DFT results

L21 ScAu₂Al by r2SCAN -> formation energy from the elements -0.7 eV/atom
rhombohedral potassium ferrite (R3) by r2SCAN+U -> volume per atom 18 Å3/atom; vs measured: KFeO2 (Pbca): volume = 15.55 Å³/atom (diffraction)
triclinic NiNbF₆ (P1̄) by r2SCAN+U -> maximum local magnetic moment 1.73 μB, Js 0.00 T
monoclinic La₂Fe₂Si₂C (C2/m) by r2SCAN -> maximum local magnetic moment 1.68 μB, Js 0.00 T, magnitude of the spin polarisation of the Fermi-level density of states 0.0 %, energy advantage of parallel spin alignment over the best alternative arrangement -81 meV per magnetic atom
cubic WMn (Pm3̄m) by PBE -> density 14.63 g/cc, E_coh per atom 6.01 eV/atom, N(EF) 1.24 per eV per atom
O3-NaTiO₂ (R3̄m) by r2SCAN+rVV10 -> volume per atom 11 Å3/atom
monoclinic Co₂SiP₄S (C2/m) by PBE -> total magnetic moment per atom 0.0 μB per atom
hexagonal GdBrCl (P6₃mc) by r2SCAN+rVV10 -> formation energy from the elements -2.2 eV/atom
orthorhombic TiVB₄ (Immm) by r2SCAN -> formation energy from the elements -0.9 eV/atom
cubic CaCr₃O₄ (Pm3̄n) by PBE -> density 4.76 g/cc, E_coh per atom 5.22 eV/atom
CsThBrCl4 (P21/c) by r2SCAN+rVV10 -> calculated VBM–CBM gap 4.3 eV
HfTi2N3Cl3 (Pmmn) by r2SCAN+rVV10 -> formation energy from the elements -2.0 eV/atom
orthorhombic Tl₂HgSe₄ (Pmn2₁) by r2SCAN+rVV10 -> shear elastic modulus 13 GPa, Young's modulus E 35 GPa
chalcopyrite MgSnSb₂ by PBE -> calculated Eg^dir 0.22 eV
trigonal Eu₂O₂S (P3̄m1) by PBEsol -> f-electron excitation energy to the unoccupied bands in the Hubbard-I approximation 7.8 eV
tetragonal double perovskite barium holmium tantalate by r2SCAN -> volume per atom 15 Å3/atom
Li2Cu(CN)3 (Cm) by r2SCAN -> density 2.20 g/cc, E_coh per atom 5.05 eV/atom
Tl2CuBeF6 (P-1) by r2SCAN -> calculated VBM–CBM gap 1.3 eV
tetragonal Mn₇Pd₉ (I4/mmm) by r2SCAN -> maximum local magnetic moment 4.17 μB, Js 0.22 T, magnitude of the spin polarisation of the Fermi-level density of states 28 %, energy advantage of parallel spin alignment over the best alternative arrangement -149 meV per magnetic atom
Rb2Mn6Se7 (C2/m) by PBE -> calculated Eg^dir 0.94 eV
RbXeF3 (P63/mmc) by HSE06 -> calculated Eg^dir 3.27 eV
tetragonal Tl₄TiO₄ (I4̄) by HSE06 -> total magnetic moment per atom 0.0 μB per atom
CuGaCl4 (P-42c) by PBE -> volume per atom 27 Å3/atom; vs measured: volume = 24.90 Å³/atom (288 K, diffraction)
monoclinic Na₂Fe₃O₆ (C2/m) by r2SCAN -> formation energy from the elements -1.6 eV/atom